First-principles data

## tetragonal Ni<sub>2</sub>Pt<sub>2</sub>RuSi<sub>5</sub> (P4mm)
TM results
remark: doubtful: it includes the strain energy of another functional's geometry
E<sub>form</sub>: -0.43 eV atom⁻¹

## trigonal Sn<sub>3</sub>Ta<sub>2</sub>Te<sub>10</sub> (P-3m1), +3% biaxial strain in (0001), no Poisson relaxation
rev-vdW-DF2 results
electronic density of states near the Fermi level (within about 0.4 eV): 0.653 states/eV per atom
strain energy E<sub>s</sub>: 12.97 meV atom⁻¹
average of the two in-plane principal stresses (tension taken as positive): 2.188 GPa

## beta-cobalt metal, collinear uudd ordering
DFT (LDA) results
net magnetic moment μ: 0.00 Bohr magnetons per atom
experiment: Co (fcc, Fm-3m): saturation moment per atom = 1.7 μB (bulk phase value)

## tetragonal CaPt<sub>4</sub>Sb<sub>4</sub>Sr (P4mm), +4.5% biaxial strain in (001), no Poisson relaxation
rSCAN results
remark: doubtful
electronic density of states near the Fermi level (within about 0.2 eV): 0.504 states/eV per atom

## tetragonal Bi<sub>2</sub>NiRuZr<sub>2</sub> (I-42d)
DFT (r2SCAN) results
E<sub>form</sub>: -0.54 eV atom⁻¹

## monoclinic HfO<sub>5</sub>SeZr (Pm)
r2SCAN+D3(BJ) results
O-site bond distance averaged over the first neighbor shell: 2.038 Å

## trigonal ordered Cd<sub>0.5</sub>Zn<sub>0.5</sub>Se (P3m1), biaxially strained by -3.6% in the (0001) plane
hybrid DFT (HSE06) results
calculated E<sub>g</sub>^dir: 1.341 eV
experiment: unstrained Cd0.5Zn0.5Se (alloy, F-43m): band gap = 2.1 eV (experimental value quoted from Adachi's 2009 compilation)

## orthorhombic Br<sub>4</sub>CdNa<sub>2</sub> (Cmmm), [001] axis strained by -2.25%, remaining dimensions unchanged
HSE06+BSE results
electron–hole binding energy of the lowest direct excitonic state: 0.774 eV
R(589 nm): 11.01 %
refractive index at 589 nm: 1.993

## triclinic C<sub>20</sub>H<sub>10</sub>N<sub>4</sub>O<sub>2</sub> (P-1), at 2 GPa
HSE06+D3(BJ) results
conduction-band effective mass: 1.53 m_0

## hexagonal GeLaZn (P6<sub>3</sub>/mmc)
DFT (PBEsol) results
electronic density of states near the Fermi level (within about 0.2 eV): 0.733 states/eV per atom
G<sub>H</sub>: 57.75 GPa
Young's modulus E in the Hill approximation: 139.5 GPa
c<sub>11</sub>: 173.9 GPa
c<sub>12</sub>: 44.60 GPa
c<sub>13</sub>: 44.68 GPa

## hexagonal Au<sub>2</sub>Ba (P6/mmm)
DFT (PBEsol) results
electronic density of states near the Fermi level (within about 0.2 eV): 0.325 states/eV per atom
Fermi velocity averaged over the Fermi surface: 6.802 10⁵ m/s
G<sub>H</sub>: 18.03 GPa
Young's modulus E in the Hill approximation: 48.64 GPa
c<sub>11</sub>: 102.7 GPa
c<sub>12</sub>: 74.47 GPa

## orthorhombic ordered Sn<sub>0.75</sub>Si<sub>0.25</sub> (Imm2), at 1 GPa
DFT (LDA) results
volume: 29.7 Å³ per atom

## cubic Br<sub>6</sub>CsKRe (F-43m)
PET-OMat-S (machine-learned potential) results
remark: not the ground state; without LO-TO splitting
highest phonon wavenumber at q = 0 (without LO–TO splitting): 202 cm^-1

## B20 CrGe (P213)
hybrid DFT (HSE06) results
remark: doubtful: the cell isn't fully relaxed
net magnetic moment μ: 1.51 Bohr magnetons per atom

## cubic AgBC<sub>4</sub>N<sub>4</sub> (silver tetracyanoborate) (P-43m)
HSE03 results
calculated E<sub>gap</sub>: 5.77 eV

## Re2WS4Te2 (P3m1)
rev-vdW-DF2 results
ρ: 8.167 g/cm³
mean nearest-neighbour distance: 2.512 Å
cell length a: 3.363 Å
lattice constant c: 19.51 Å
avg. NN distance at the Re site (6 neighbors): 2.413 Å